PBEsol predicts that Fe2IrPt3Rh3 (Cm) ((010)-plane biaxial strain: +1.5%) (remark: not the ground state) has a lattice constant a of 8.567 Å, a lattice constant b of 3.756 Å, a lattice constant c of 8.156 Å, a density of 15.94 g/cm³, a mean distance to the nearest neighbour of 2.667 Å and a shortest distance from Rh to its first shell of neighbours of 2.659 Å.
r2SCAN gives MgSe2Zn (P3m1) (+4.5% uniaxial deformation along [0001]) a lattice constant a of 4.053 Å, a lattice constant c of 21.07 Å, a density of 4.116 g/cm³, a mean distance to the nearest neighbour of 2.515 Å, a shortest distance from Mg to its first shell of neighbours of 2.545 Å and a longest distance from Mg to its first shell of neighbours of 2.645 Å.
PBEsol gives Ba2ScTaO6 (P4/mmm) a lattice constant a of 4.085 Å, a lattice constant c of 8.278 Å, a density of 7.172 g/cm³ and a mean distance to the nearest neighbour of 2.163 Å.
HSE06 predicts that CdHg2MgTe4 (P3m1) has a lattice constant a of 4.624 Å, a lattice constant c of 15.11 Å, a density of 6.221 g/cm³ and a mean distance to the nearest neighbour of 2.826 Å.
r²SCAN+D3(BJ) gives HfS8Ta2V (P2/m) a lattice constant a of 5.977 Å, a lattice constant b of 3.429 Å, a lattice constant c of 11.64 Å, a density of 5.904 g/cm³, a mean distance to the nearest neighbour of 2.453 Å and a β of the conventional cell of 90.01 °.
r2SCAN predicts that C2MoSi (P-4m2) (under 7.5 GPa pressure) has a lattice constant a of 3.091 Å, a lattice constant c of 4.762 Å, a density of 5.405 g/cm³, a mean distance to the nearest neighbour of 1.917 Å, a shortest distance from C to its first shell of neighbours of 1.881 Å and a longest distance from C to its first shell of neighbours of 2.025 Å.
PBEsol predicts that CoFe (C2/m) ((001)-plane biaxial strain: -1.5%) has a lattice constant a of 8.651 Å, a lattice constant b of 2.389 Å, a lattice constant c of 4.218 Å, a density of 9.855 g/cm³, a mean distance to the nearest neighbour of 2.346 Å and a shortest distance from Co to its first shell of neighbours of 2.346 Å. Experiment gives unstrained CoFe (phase not stated) a density of 8.3 g/cm³ (Permendur, nominal 50% Co).
r²SCAN+rVV10 predicts that Mo2Sn3Se10 (C2/m) has a lattice constant a of 33.89 Å, a lattice constant b of 3.654 Å and a mean distance to the nearest neighbour of 2.570 Å.
r2SCAN predicts that AlLiO6Ti2 (Pmm2) has a lattice constant a of 3.302 Å, a lattice constant b of 8.499 Å, a lattice constant c of 4.572 Å, a density of 2.921 g/cm³ and a mean distance to the nearest neighbour of 1.795 Å.
r2SCAN predicts that HgPbSe2 (P3m1) has a lattice constant a of 4.349 Å, a lattice constant c of 7.368 Å, a density of 7.783 g/cm³, a mean distance to the nearest neighbour of 2.732 Å and a shortest distance from Pb to another atom of 2.902 Å.
r2SCAN predicts that C2OTi6 (P42/mnm) has a lattice constant a of 4.987 Å, a lattice constant c of 9.240 Å, a density of 4.729 g/cm³ and a mean distance to the nearest neighbour of 2.092 Å.
HSE06 gives NOSb (I212121) (-1.5% uniaxial deformation along [001]) a lattice constant a of 5.388 Å, a lattice constant b of 5.856 Å, a lattice constant c of 7.782 Å, a density of 4.105 g/cm³, a mean distance to the nearest neighbour of 1.919 Å and a shortest distance from N to its first shell of neighbours of 1.917 Å.
r2SCAN predicts that Ba2NbO6Ta (P4/mmm) has a lattice constant a of 5.800 Å, a lattice constant c of 4.098 Å, a density of 7.764 g/cm³ and a mean distance to the nearest neighbour of 2.206 Å.
PBEsol gives Fe2Ir4Ni3 (C2/m) (remark: not the ground state) a lattice constant a of 8.009 Å, a lattice constant b of 3.696 Å, a lattice constant c of 7.723 Å, a density of 15.97 g/cm³, a mean distance to the nearest neighbour of 2.541 Å and a β of the conventional cell of 106.0 °.
PBEsol predicts that Mn7Nb6 (R-3m) has a lattice constant a of 4.812 Å, a lattice constant c of 26.58 Å, a density of 8.803 g/cm³ and a mean distance to the nearest neighbour of 2.526 Å.
r2SCAN gives Cd5Hg2Te7 (R3m) a lattice constant a of 4.644 Å, a lattice constant c of 79.48 Å, a density of 6.229 g/cm³ and a mean distance to the nearest neighbour of 2.841 Å.
r2SCAN predicts that Ni7W6 (R-3m) ((0001)-plane biaxial strain: +1.5%) has a lattice constant a of 4.794 Å, a lattice constant c of 25.42 Å, a density of 14.90 g/cm³, a mean distance to the nearest neighbour of 2.478 Å, a shortest distance from Ni to its first shell of neighbours of 2.380 Å and a longest distance from Ni to its first shell of neighbours of 2.889 Å.
r2SCAN gives PTa (Cmcm) ((001)-plane biaxial strain: +1%) a lattice constant a of 3.223 Å, a lattice constant b of 9.007 Å, a lattice constant c of 4.354 Å, a density of 11.14 g/cm³, a mean distance to the nearest neighbour of 2.508 Å and a shortest distance from P to its first shell of neighbours of 2.508 Å. As measured, unstrained PTa (tetragonal, I41md) has a density of 11.15 g/cm³.
PBEsol predicts that Ir2NpSi2 (P4/nmm) (+2.25% uniaxial deformation along [001]) (remark: not the ground state) has a lattice constant a of 4.050 Å, a lattice constant c of 10.03 Å, a density of 13.68 g/cm³, a mean distance to the nearest neighbour of 2.536 Å, a shortest distance from Np to its first shell of neighbours of 3.079 Å and a longest distance from Np to its first shell of neighbours of 3.273 Å.
r2SCAN gives Ni2SnSb (P-6m2) (+0.75% biaxial strain in the (11-20) plane) a lattice constant a of 3.952 Å, a lattice constant c of 5.104 Å, a density of 8.675 g/cm³, a mean distance to the nearest neighbour of 2.563 Å, a shortest distance from Sb to its first shell of neighbours of 2.597 Å and a longest distance from Sb to its first shell of neighbours of 2.604 Å.
r²SCAN+D3(BJ) gives C2N2Se3 (Pnma) a lattice constant a of 9.980 Å, a lattice constant b of 13.39 Å, a lattice constant c of 4.414 Å, a density of 3.253 g/cm³ and a mean distance to the nearest neighbour of 1.524 Å. As measured, it has a = 10.14, b = 13.451, c = 4.514 Å (diffraction, on the paper's own axes).
PBEsol predicts that Pd2Pt5W (Fmmm) has a lattice constant a of 5.542 Å, a lattice constant b of 7.774 Å, a lattice constant c of 11.02 Å, a density of 19.20 g/cm³ and a mean distance to the nearest neighbour of 2.720 Å.
HSE06+D3 predicts that AlIn3Se4 (P1) has a lattice constant a of 3.943 Å, a lattice constant b of 6.850 Å, a lattice constant c of 8.835 Å, a density of 4.953 g/cm³ and a mean distance to the nearest neighbour of 2.552 Å.
r2SCAN predicts that Mg5SSe4 (Immm) has a lattice constant a of 3.824 Å, a lattice constant b of 5.414 Å, a lattice constant c of 19.14 Å, a density of 3.935 g/cm³ and a mean distance to the nearest neighbour of 2.680 Å.